How well do first-principles methods describe NH4(HF)4F (I41/a)?

### Volume
| source | value | notes |
|---|---|---|
| r2SCAN+rVV10 | 9.06 Å³/atom | calculated |
| measured | 9.95 Å³/atom | diffraction |